Simulation summary

Experimentally, AuSb2 (C2) has a band gap of 0 eV (a metal, no gap). According to HSE06, gold diantimonide (AuSb₂) in Pnnm has a calculated electronic band gap of 0.00 eV. Measurements on unstrained AgAlSe2 (I-42d) find a band gap of 2.5 eV. According to HSE06, silver aluminium selenide (AgAlSe₂) in P3m1 (uniaxially strained by +1.5% along [11̄00], zero transverse strain) has a calculated Eg^dir of 1.949 eV, a total energy per atom referenced to zero strain of 1.503 meV/atom and a uniaxial tensile stress (negative in compression) of 1.454 GPa. According to optB88-vdW, CsCl-type RhIn in Pm-3m has an electronic density of states near the Fermi level (within about 0.4 eV) of 0.557 states/eV per atom. According to PET-OMat-S (machine-learned potential), Al₂CuHf in P4/mmm has a bulk elastic modulus of 112 GPa.